Calculated properties

Cd2SnCuO4 [Imm2] by rev-vdW-DF2 => DOS near EF (about ±0.2 eV) 0.275 states/eV per atom
ordered Mg0.5Zn0.5HfPt2 [R-3m] by GGA-PBEsol (remark: without LO-TO splitting) => ω_max(Γ) 288 cm^-1
rock salt MgS by HSE06 hybrid DFT => density 2.672 g cm⁻³, average nearest-neighbor distance ⟨dNN⟩ 2.597 Å, unit-cell parameter a 5.194 Å, minimum distance from Mg to any other atom 2.597 Å; vs lab value: density = 2.66 g/cm³ (NaCl type), a = 5.2 Å (298 K, X-ray powder diffraction)
SnO [I4/m], +1.2% biaxial strain in the (100) plane by r2SCAN+rVV10 => computed E_gap 1.3 eV; vs lab value: unstrained SnO (P4/nmm): band gap = 0.7 eV (indirect, optical absorption)
Sr2PbO4 [Cmce] by PBEsol+D3(BJ) => CBM effective mass 0.53 m₀
Pb4Sn3S7 [Imm2], [100] axis strained by -4.5%, remaining dimensions unchanged by r2SCAN meta-GGA => E(ε) − E(0) 16.77 meV/atom, σ_uniaxial (tensile > 0) -4.794 GPa
LaMn3O4 [Pm-3n] by HSE06 hybrid DFT => bulk modulus B 139 GPa
HgBr3 [C2] by HSE06 hybrid DFT => computed E_gap 3.0 eV
tetragonal rutile VO2, [110], [001] shear strain component = +3.38% by r2SCAN meta-GGA => average nearest-neighbor distance ⟨dNN⟩ 1.899 Å, smallest first-neighbour distance of vanadium 1.889 Å, longest V–X distance (X = first-shell neighbor) 1.930 Å
Hf2TiVO8 [Imm2] by SevenNet-l3i5 (machine-learned potential) => cell volume per atom 12 Å³ per atom
Cs4Ca4AsPSb2 [Aem2], at 4.5 GPa by r2SCAN meta-GGA => unit-cell parameter a 10.07 Å, b-axis lattice constant 10.08 Å, unit cell dimension c 16.20 Å, density 4.208 g cm⁻³, average nearest-neighbor distance ⟨dNN⟩ 3.104 Å, smallest first-neighbour distance of cesium 3.516 Å
PbTe [P63/mmc], +2% uniaxial strain parallel to [0001] by HSE06 hybrid DFT => E_onset (α = 10 μm⁻¹) 1.942 eV, reflectance (589 nm) 53.54 %, index of refraction at 589 nm 6.207, imaginary refractive index (589 nm) 1.222, index of refraction at 193 nm 0.823, imaginary refractive index (193 nm) 2.160; vs lab value: unstrained PbTe (Fm-3m): refractive index = 5.5 (at 10600 nm, 298 K)
Ga3NSb2 [P3m1] by GGA-PBEsol => ΔEf 0.2 eV atom⁻¹
LuNiC2 [P4/nmm] by PET-OMat-S (machine-learned potential) => Voigt–Reuss–Hill shear modulus 83.72 GPa, polycrystalline Young's modulus (Hill) 216.5 GPa, elastic stiffness constant C11 259.2 GPa, elastic stiffness constant C12 120.1 GPa, elastic stiffness constant C13 115.5 GPa, elastic stiffness constant C33 362.4 GPa
ordered Ga2.5Al0.5NAs2 [P3m1] by r2SCAN meta-GGA => ΔEf -0.3 eV atom⁻¹
HfZr2Ru4Ge2Si2 [Immm], lattice fixed to that of HfZr2Ni4Ge2Si2 by HSEsol => computed E_gap 0.0 eV
VSn2Pt2S10 [P-3m1] by rev-vdW-DF2 => cell volume per atom 20 Å³ per atom
ZrRuCoGa [P42/mmc] by GGA-PBEsol => density 9.341 g cm⁻³, average nearest-neighbor distance ⟨dNN⟩ 2.646 Å
Cu6S5Se [C222] by PET-OMat-S (machine-learned potential) => ΔEf -0.2 eV atom⁻¹
Ir3CuAl4 [I4/mmm], I4/mmm order with 50% unlike pairs by r2SCAN meta-GGA => DOS near EF (about ±0.4 eV) 0.239 states/eV per atom, energy per atom referenced to the P4/mmm atomic arrangement 0.056 meV/atom
TaCoPtAl [F-43m] by r2SCAN-L => cell volume per atom 15 Å³ per atom
FrCsNaSb [P-3m1] by HSE06 hybrid DFT => ΔEf -0.4 eV atom⁻¹
Sn3SeTe2 [I4/mmm], under an applied pressure of 3 GPa by SevenNet-0 (machine-learned potential) => cell volume per atom 29 Å³ per atom
NpSe [Fm-3m] by GGA-PBEsol => unit-cell parameter a 5.689 Å, density 11.40 g cm⁻³, average nearest-neighbor distance ⟨dNN⟩ 2.845 Å; vs lab value: a = 5.804 Å (300 K)